Simulation summary

crystal; symmetry; case; method; atomic volume [Å³ per atom]; measured
ScCoC2; Amm2; -; DFT-r2SCAN; 10.4; -
hexagonal nickel(II) sulfide; -; -2.25% biaxial strain in the (0001) plane; DFT-PBEsol; 12.5; unstrained NiS (P63/mmc): volume = 13.60 Å³/atom (diffraction)
MoAu3Te4; P-43m; -; MACE-MPA-0 (machine-learned potential); 30.9; -
Sc2STe2; R-3m; -; r2SCAN+rVV10; 26.2; -